InSbO$_4$ (space group No. 14); DFT-PBE; density: 6.53 g/cm³; cohesive energy: 4.37 eV/atom; vs observed: InSbO4 (tetragonal, P42/mnm): density 6.89 g/cm³ (calculated from lattice parameters)
BaPdSi$_3$ (space group No. 107); DFT-r2SCAN; bulk modulus: 81 GPa
Ti$_2$O$_3$ (space group No. 12); DFT-PBEsol; magnetic moment: 0.00 μB per atom
perovskite MgCoH$_3$; DFT-PBE; volume: 7.2 Å³ per atom
MnCrO$_2$(OH)$_2$ (space group No. 7); r2SCAN+U; density: 4.46 g/cm³
LaCu2 (space group P6/mmm); DFT-r2SCAN; shear modulus: 17 GPa; Young's modulus: 48 GPa
MnB$_2$O$_4$ (space group No. 60), double counting: following, kelvin: 600; PBEsol+DMFT at 600 K, paramagnetic; gap of the paramagnet by DMFT: 5.2 eV; paramagnet's largest lasting local moment along one axis by DMFT: 4.9 μB; largest instantaneous local moment along one axis by DMFT: 4.88 μB
LiTaS3 (space group Pnma), no spin; DFT-r2SCAN; formation energy: -1.24 eV per atom
Co$_2$(PO$_4$)F (space group No. 12); r2SCAN+U; largest atomic moment: 2.63 μB; magnetisation: 0.00 T; lead of parallel spins over the best other order: -8 meV per magnetic atom
ScHSe (space group No. 187); derived from diffusion Monte Carlo on cohesion (with LDA's fixed nodes, against r2SCAN); lowering of the cohesive energy by diffusion Monte Carlo: 0.06 eV per atom
Heusler Rh$_2$ZrSn; DFT-PBE; magnetic moment: 0.00 μB per atom
TiSI (space group No. 59); r2SCAN+rVV10; density: 4.58 g/cm³; energy above competing phases: 26 meV/atom; cohesive energy: 4.47 eV/atom; states at Fermi level: 0.38 per eV per atom
(NH$_4$)$_2$ReI$_6$ (space group No. 225); r2SCAN+rVV10; largest atomic moment: 2.10 μB; magnetisation: 0.00 T; lead of parallel spins over the best other order: -26 meV per magnetic atom
MgAuCd (space group P-62m); DFT-r2SCAN; magnetic moment: 0.00 μB per atom
double perovskite Ba$_2$MnMoO$_6$ (space group No. 225); r2SCAN+U; calculated band gap: 1.53 eV
MnO$_2$ (space group No. 60); DFT-r2SCAN; volume: 9.0 Å³ per atom; vs observed: MnO2 (P42/mnm): volume 9.25 Å³/atom (diffraction)
LiThIr2 (space group Fm-3m), no spin; DFT-r2SCAN; volume: 18.4 Å³ per atom
KTlSe2 (space group R-3m); DFT-r2SCAN; density: 5.75 g/cm³; energy above competing phases: 91 meV/atom; cohesive energy: 2.71 eV/atom
LaOs$_2$P$_2$ (space group No. 139); DFT-PBE; density: 10.66 g/cm³; energy above competing phases: 22 meV/atom; cohesive energy: 6.38 eV/atom; states at Fermi level: 0.59 per eV per atom
Be2I3Br (space group P2221); r2SCAN+rVV10; magnetic moment: 0.00 μB per atom
LiSr$_2$Ni$_3$ (space group No. 194), non-spin-polarized; DFT-r2SCAN; bulk modulus: 27 GPa
LaRu3Ge2 (space group P6/mmm); DFT-r2SCAN; largest atomic moment: 0.33 μB; magnetisation: 0.00 T; size of the spin polarisation at Fermi level: 0.0 %; lead of parallel spins over the best other order: -1 meV per magnetic atom
Co$_2$BeSi (space group No. 123); DFT-r2SCAN; formation energy: -0.45 eV per atom
RbAuSe2 (space group Immm); r2SCAN+rVV10; formation energy: -0.61 eV per atom
high-temperature tetragonal NbO(PO$_4$); DFT-PBE; calculated band gap: 3.27 eV
Nb$_3$MnCo$_4$B$_2$ (space group No. 127); DFT-r2SCAN; density: 8.44 g/cm³; cohesive energy: 5.67 eV/atom; states at Fermi level: 0.513 per eV per atom
Ti$_5$WSi$_4$ (space group No. 128), non-spin-polarized; DFT-r2SCAN; calculated band gap: 0.00 eV
Th$_3$NiPt$_2$Al$_3$ (space group No. 189); DFT-r2SCAN; magnetic moment: 0.00 μB per atom
Cu2UO2(PO4)2 (space group C2/m); DFT-r2SCAN; volume: 13.1 Å³ per atom
BiPd$_4$Te$_3$ (space group No. 187); DFT-r2SCAN; shear modulus: 24 GPa; Young's modulus: 66 GPa
EuYIF$_4$ (space group No. 129); DFT-r2SCAN (remark: the magnetic order is undecided); largest atomic moment: 6.76 μB; magnetisation: 0.58 T; lead of parallel spins over the best other order: 0.0 meV per magnetic atom
Li$_2$LuScO$_4$ (space group No. 119); PBE0; calculated least direct gap: 6.75 eV; density: 5.58 g/cm³